Crystal	Space group	Case	experiment	Theory	Remark	Result
orthorhombic ordered Sn0.25Ge0.25Si0.5O2	Cmm2	-3% uniaxial deformation along [100], cell otherwise fixed	-	revTPSS	-	computed direct band gap 2.611 eV
orthorhombic Sn3ZnO4	Amm2	-	-	GGA-PBE	doubtful: it includes the strain energy of another functional's geometry	formation energy -1.27 eV per atom
B2 W0.5Mo0.5	Pm-3m	uniaxial [111] strain of -4.5%	-	DFT-LDA	-	computed band gap 0.00 eV
rhombohedral LaGaO3	R-3c	biaxial ε∥ = +0.75%, (0001) plane	-	GGA-PBEsol	-	strain energy per atom 1.365 meV/atom; avg. in-plane stress (+ = tension) 2.735 GPa
monoclinic ordered Ga0.8Al0.2As0.6Sb0.4	Cm	biaxial ε∥ = +0.8%, (001) plane	-	GGA-PBE	-	computed band gap 0.00 eV
monoclinic GeTi3O8	P2/m	-	-	optB88-vdW	-	CBM effective mass 0.77 m0
rhombohedral NiFe	R-3m	uniaxial [0001] strain of +0.5%	unstrained Fe0.5Ni0.5 (alloy, Fm-3m): saturation moment per atom 1.65 μB (magnetisation)	GGA-PBEsol	-	magnetic moment per atom 1.57 μB per atom
tetragonal K2Na2OI2	I4/mmm	biaxial ε∥ = +2.4%, (001) plane	-	HSE06@PBE	-	computed band gap 2.98 eV
monoclinic ordered Zn1.5Mg1.5N2	P2/m	-	-	GGA-PBEsol	doubtful: it includes the strain energy of another functional's geometry	formation energy -0.38 eV per atom
MoOS	P4/nmm	on the lattice of ZrOS	-	GGA-PBE	-	average DOS within approximately ±0.2 eV of the Fermi level 1.268 states/eV per atom
orthorhombic ordered Ca0.5Sr0.5TiO3	Amm2	biaxial ε∥ = -1%, (001) plane	-	PBE0	-	computed direct band gap 4.731 eV
monoclinic TiVSi4	P2/c	uniaxial [100] strain of +2%	-	DFT-LDA	-	volume 13.0 Å3/atom